DFT results

infinite-layer CaCuO₂ by LDA -> unit-cell edge length a 3.786 Å, cell length c 3.097 Å, mass density 5.074 g/cm³, average nearest-neighbor distance ⟨dNN⟩ 2.031 Å, minimum first-shell distance around Ca 2.446 Å, longest Ca–neighbour distance in the first coordination sphere 2.446 Å; vs experimental value: a = 3.85, c = 3.16 Å (tetragonal)
ferroelectric orthorhombic ZrO₂, -1.5% biaxial strain in the (001) plane by PBEsol -> unit-cell edge length a 5.179 Å, unit cell dimension b 4.978 Å, cell length c 5.127 Å, mass density 6.192 g/cm³, average nearest-neighbor distance ⟨dNN⟩ 2.056 Å, minimum first-shell distance around Zr 2.024 Å; vs experimental value: ZrO2 (Pca21): a = 5.26, b = 5.068, c = 5.077 Å (diffraction, on the paper's own axes); unstrained ZrO2 (monoclinic, P21/c): density 5.65 g/cm³
SnPbHf₂O₆ [Amm2], -1% biaxial strain in the (010) plane by r2SCAN -> unit-cell edge length a 8.085 Å, unit cell dimension b 5.877 Å, cell length c 5.884 Å, mass density 9.252 g/cm³, average nearest-neighbor distance ⟨dNN⟩ 2.066 Å, minimum first-shell distance around Sn 2.149 Å
TiMoCoAl₅ [P4/mmm] by PBE -> unit-cell edge length a 3.745 Å, cell length c 8.381 Å, mass density 4.771 g/cm³, average nearest-neighbor distance ⟨dNN⟩ 2.648 Å, minimum first-shell distance around Mo 2.648 Å, longest Mo–neighbour distance in the first coordination sphere 2.862 Å
Na₂ZnSe₂ [Ibam] by PBEsol -> unit-cell edge length a 6.575 Å, unit cell dimension b 11.66 Å, cell length c 6.077 Å, mass density 3.838 g/cm³, average nearest-neighbor distance ⟨dNN⟩ 2.640 Å; vs experimental value: a = 6.628 Å (300 K, powder XRD, on the paper's own axes)
TiNbAlC [P-6m2], -1% biaxial strain in the (0001) plane by PBEsol -> unit-cell edge length a 3.019 Å, cell length c 13.89 Å, mass density 5.445 g/cm³, average nearest-neighbor distance ⟨dNN⟩ 2.295 Å, minimum first-shell distance around Nb 2.167 Å, longest Nb–neighbour distance in the first coordination sphere 2.167 Å
MgMnZnN3 [Cc], +2.4% biaxial strain in the (100) plane by PBE -> unit-cell edge length a 9.529 Å, unit cell dimension b 5.756 Å, cell length c 5.305 Å, mass density 4.261 g/cm³, average nearest-neighbor distance ⟨dNN⟩ 1.873 Å, minimum first-shell distance around Mg 2.090 Å
LiCa₂LaTi₄O₁₂ [I4/mmm], at 4 GPa by LDA -> unit-cell edge length a 5.363 Å, cell length c 15.18 Å, mass density 4.636 g/cm³, average nearest-neighbor distance ⟨dNN⟩ 2.046 Å, minimum first-shell distance around Li 2.682 Å, longest Li–neighbour distance in the first coordination sphere 2.731 Å
Li2SrTa2O7 [I4/mmm], +3% uniaxial strain along [001] by PBE -> unit-cell edge length a 3.961 Å, cell length c 19.04 Å, mass density 6.395 g/cm³, average nearest-neighbor distance ⟨dNN⟩ 2.060 Å, minimum first-shell distance around O 1.906 Å, longest O–neighbour distance in the first coordination sphere 2.144 Å; vs experimental value: unstrained Li2SrTa2O7 (I4/mmm): a = 3.95, c = 18.2 Å (diffraction)
YScTa₂O₈ [P2], +0.8% uniaxial strain along [010] by PBEsol -> unit-cell edge length a 4.944 Å, unit cell dimension b 5.696 Å, cell length c 5.176 Å, mass density 7.117 g/cm³, average nearest-neighbor distance ⟨dNN⟩ 1.966 Å, minimum first-shell distance around Y 2.184 Å
Sr₂Mn₆As₅ [I4/mmm] by PBE -> unit-cell edge length a 4.051 Å, cell length c 31.54 Å
TiWN [Cm], -1.5% biaxial strain in the (001) plane by r2SCAN -> unit-cell edge length a 5.044 Å, unit cell dimension b 8.754 Å, cell length c 4.843 Å, mass density 11.45 g/cm³, average nearest-neighbor distance ⟨dNN⟩ 2.065 Å, minimum first-shell distance around Ti 2.036 Å
3R-AgNiO₂, -1.6% uniaxial strain along [11-20] by PBE -> unit-cell edge length a 2.975 Å, cell length c 18.53 Å, mass density 7.065 g/cm³, average nearest-neighbor distance ⟨dNN⟩ 1.986 Å, minimum first-shell distance around Ni 1.943 Å, longest Ni–neighbour distance in the first coordination sphere 2.004 Å; vs experimental value: unstrained AgNiO2 (R-3m): a = 2.939, c = 18.37 Å (diffraction)
ordered In₀.₂₅Ga₀.₇₅N [P4̄m2], +2.4% biaxial strain in the (001) plane by PBEsol -> unit-cell edge length a 3.334 Å, cell length c 9.031 Å, mass density 6.288 g/cm³, average nearest-neighbor distance ⟨dNN⟩ 1.994 Å, minimum first-shell distance around N 1.971 Å, longest N–neighbour distance in the first coordination sphere 2.139 Å
TiNbRu₂ [P4/mmm] by PBEsol -> unit-cell edge length a 3.056 Å, cell length c 6.310 Å, mass density 9.661 g/cm³, average nearest-neighbor distance ⟨dNN⟩ 2.651 Å, minimum first-shell distance around Nb 2.728 Å, longest Nb–neighbour distance in the first coordination sphere 3.155 Å
ordered Mg₀.₅Cd₀.₅S [P3m1] by PBEsol -> unit-cell edge length a 4.076 Å, cell length c 6.578 Å, mass density 3.523 g/cm³, average nearest-neighbor distance ⟨dNN⟩ 2.469 Å, minimum first-shell distance around Cd 2.514 Å, longest Cd–neighbour distance in the first coordination sphere 2.527 Å
ScCo3C [Pm-3m] by PBE -> unit-cell edge length a 3.803 Å, mass density 7.060 g/cm³, average nearest-neighbor distance ⟨dNN⟩ 2.059 Å
V₅B₂Si T2 phase, +1% biaxial strain in the (001) plane by r2SCAN -> unit-cell edge length a 5.815 Å, cell length c 10.65 Å, mass density 5.614 g/cm³, average nearest-neighbor distance ⟨dNN⟩ 2.190 Å, minimum first-shell distance around V 2.233 Å, longest V–neighbour distance in the first coordination sphere 2.662 Å; vs experimental value: unstrained V5B2Si (T2, I4/mcm): a = 5.81, c = 10.79 Å (X-ray powder diffraction)
Li₂Ag₃ [I4/mmm], +2.4% biaxial strain in the (001) plane by PBEsol -> unit-cell edge length a 3.288 Å, cell length c 14.56 Å, mass density 7.116 g/cm³, average nearest-neighbor distance ⟨dNN⟩ 2.711 Å, minimum first-shell distance around Li 2.699 Å, longest Li–neighbour distance in the first coordination sphere 3.288 Å
ordered Ge₀.₉₃₇₅Si₀.₀₆₂₅ [P3m1], +1.2% biaxial strain in the (0001) plane by PBE -> unit-cell edge length a 4.108 Å, cell length c 26.48 Å, mass density 4.797 g/cm³, average nearest-neighbor distance ⟨dNN⟩ 2.494 Å, minimum first-shell distance around Si 2.457 Å, longest Si–neighbour distance in the first coordination sphere 2.490 Å
α-MoCl₃, -2.4% biaxial strain in the (001) plane by rVV10 -> unit-cell edge length a 6.002 Å, unit cell dimension b 9.617 Å, cell length c 6.375 Å, mass density 3.820 g/cm³, average nearest-neighbor distance ⟨dNN⟩ 2.426 Å, minimum first-shell distance around Cl 2.390 Å; vs experimental value: MoCl3 (C2/m): a = 6.112, b = 9.782, c = 6.315 Å (300 K, powder X-ray diffraction, on the paper's own axes); unstrained MoCl3 (α, C2/m): density 3.74 g/cm³
HfSe₂, freestanding sheet by PBE -> unit-cell edge length a 3.773 Å, average nearest-neighbor distance ⟨dNN⟩ 2.689 Å, z_max − z_min of the atomic positions 3.152 Å
GaAl4As5 [Imm2] by LDA -> unit-cell edge length a 3.991 Å, unit cell dimension b 19.94 Å, cell length c 5.634 Å, mass density 4.091 g/cm³, average nearest-neighbor distance ⟨dNN⟩ 2.440 Å, minimum first-shell distance around Al 2.442 Å
Ca₆NiAu₇ [R3̄] by PBE -> unit-cell edge length a 13.83 Å, cell length c 5.839 Å